Calculated properties

Task: estimate the HSE result for Hf5Ni3 (space group P4/mmm).
Answer: volume per atom 17.6 Å³ per atom

Task: estimate the r²SCAN result for ScGa3N3As (space group P3m1).
Answer: heat of formation -0.65 eV atom⁻¹

Task: estimate the GGA-PBEsol result for RbKAu2SeS (space group Amm2) ((001) in-plane biaxial strain of -1%).
Answer: volume per atom 29.1 Å³ per atom

Q: What does r2SCAN+SOC give for chalcopyrite AgTlSe2 (remark: doubtful: it includes the strain energy of another functional's geometry)?
A: The heat of formation is -0.25 eV atom⁻¹.

Q: What does N12 give for MgCd3Hg2S6 (space group P3m1) (remark: without LO-TO splitting)?
A: The highest phonon wavenumber at q = 0 (without LO–TO splitting) is 360 cm^-1.

Q: What does rVV10 give for SbAs2P9 (space group P1)?
A: The average distance between Sb and its 3 nearest neighbours is 2.617 angstrom.

Task: estimate the r2SCAN+rVV10 result for Sc2AgF8 (space group C2/m).
Answer: D(E) averaged from about 0.4 eV below to about 0.4 eV above EF 0.208 states/eV per atom

Q: What does PET-OMAD-S (machine-learned potential) give for Mo4AlSnC2 (space group P-6m2)?
A: The elastic constant C44 is 43.39 GPa, the polycrystalline Poisson's ratio ν (Hill average) is 0.357, the polycrystalline longitudinal sound velocity is 5.453 km s⁻¹, the transverse elastic wave velocity in the polycrystal is 2.570 km s⁻¹ and the Debye temperature from elastic constants is 359.0 K.

Q: What does r2SCAN+D3(BJ)-ATM+SOC give for NaTlSSe (space group I2_12_12_1) (remark: doubtful: it includes the strain energy of another functional's geometry)?
A: The heat of formation is -0.70 eV atom⁻¹.

Experiment gives unstrained CrSi2 (P6422) a volume of 12.02 Å³/atom (diffraction).
Q: What does GGA-PBEsol give for CrSi2 (space group Fddd) ((001) in-plane biaxial strain of +1%)?
A: The volume per atom is 11.7 Å³ per atom.

Q: What does LDA give for LaPdP (space group I4_1md)?
A: The volume per atom is 20.2 Å³ per atom.

Q: What does PET-OMat-S (machine-learned potential) give for ordered Mg0.5Zn0.5O (space group P-4m2) ((001) in-plane biaxial strain of +2%)?
A: The energy relative to the unstrained structure is 3.338 meV per atom and the average of the two in-plane principal stresses (tension taken as positive) is 2.173 GPa.

Q: What does MACE-MPA-0 (machine-learned potential) give for In2MnSnS4 (space group I-42m)?
A: The highest zone-center phonon frequency of the computed cell is 339.4 cm^-1.

Task: estimate the HISS result for V8Pd (space group I4/mmm).
Answer: D(E) averaged from about 0.2 eV below to about 0.2 eV above EF 0.692 states/eV per atom

Q: What does rSCAN give for SrLa2InN (space group P4/mmm)?
A: The D(E) averaged from about 0.4 eV below to about 0.4 eV above EF is 0.523 states/eV per atom.

Task: estimate the PET-MAD-S 1.6+D3(BJ) (machine-learned potential) result for ordered Ba0.5Ca0.5Te (space group P6_3/mmc).
Answer: volume per atom 36.9 Å³ per atom